First-principles data

Cu₂Sb₄Sr₃Zn₂ (space group #164)
functional: r2SCAN+rVV10
volume per atom: 26 Å3/atom

Cl₈Fe₂Mg (space group #12)
functional: r2SCAN+U+rVV10
volume per atom: 26 Å3/atom

BiO₈PaSi₂ (space group #119)
functional: DFT-r2SCAN
volume per atom: 13 Å3/atom

Sb₄SeSn₅ (space group #139)
functional: r2SCAN+rVV10
volume per atom: 28 Å3/atom

LaRh2Al10 (space group Cmcm)
functional: DFT-r2SCAN
volume per atom: 16 Å3/atom

PtS₂ (space group #61)
functional: r2SCAN+rVV10
volume per atom: 20 Å3/atom
experimental value: PtS2 (P-3m1): volume 18.26 Å³/atom (diffraction)

Ba₆GaI₅ (space group #12)
functional: r2SCAN+rVV10
volume per atom: 43 Å3/atom

Ba₂S₆ScZr (space group #14)
functional: r2SCAN+rVV10
volume per atom: 25 Å3/atom

CoPdBr4 (space group C2/c)
functional: r2SCAN+U+rVV10
volume per atom: 26 Å3/atom

Mn₄TaZn (space group #216)
functional: DFT-r2SCAN
volume per atom: 13 Å3/atom

Ga₂LaMgNi₂ (space group #164)
functional: DFT-r2SCAN
volume per atom: 18 Å3/atom

AgBaBi₂Zn (space group #119)
functional: r2SCAN+rVV10
volume per atom: 29 Å3/atom

Ta4BC2 (space group Cmcm)
functional: DFT-r2SCAN
volume per atom: 12 Å3/atom

YIrP (space group P213)
functional: DFT-r2SCAN
volume per atom: 19 Å3/atom

Ce4GePo3 (space group I4/mmm)
functional: r2SCAN+rVV10
volume per atom: 34 Å3/atom

As₉Ba₁₁In (space group #45)
functional: r2SCAN+rVV10
volume per atom: 34 Å3/atom

CaCl₅RbTl₂ (space group #71)
functional: r2SCAN+rVV10
volume per atom: 32 Å3/atom

Ca₂PdPt₃Si₄ (space group #115)
functional: DFT-r2SCAN
volume per atom: 17 Å3/atom

ordered VI₀.₅Cl₂.₅ (space group #1)
functional: r2SCAN+U+rVV10
volume per atom: 27 Å3/atom

Hf₄N₃Zn (space group #194)
functional: DFT-r2SCAN
volume per atom: 14 Å3/atom

Pd₂Sr₃Zn₉ (space group #71)
functional: DFT-r2SCAN
volume per atom: 20 Å3/atom

CrITe₂ (space group #12)
functional: r2SCAN+rVV10
volume per atom: 31 Å3/atom

AlGa₂ (space group #123)
functional: DFT-r2SCAN
volume per atom: 18 Å3/atom

Na₃S₆SbSc₂ (space group #12)
functional: DFT-r2SCAN
volume per atom: 21 Å3/atom

Ge₂HgS₄ (space group #87)
functional: r2SCAN+rVV10
volume per atom: 27 Å3/atom

In₅LaRu (space group #123)
functional: DFT-r2SCAN
volume per atom: 24 Å3/atom

AsBa₂Bi₂Sn₂ (space group #12)
functional: r2SCAN+rVV10
volume per atom: 34 Å3/atom

RhTe₂Zr₆ (space group #189)
functional: DFT-r2SCAN
volume per atom: 22 Å3/atom

AuP₂ (space group #15)
functional: DFT-r2SCAN
volume per atom: 19 Å3/atom

AgPt₂Y₃ (space group #65)
functional: DFT-r2SCAN
volume per atom: 22 Å3/atom

AsEuNa₃Sb₂Sr₂ (space group #38)
functional: r2SCAN+rVV10
volume per atom: 30 Å3/atom

Co₂NbZn (space group #225)
functional: DFT-r2SCAN
volume per atom: 13 Å3/atom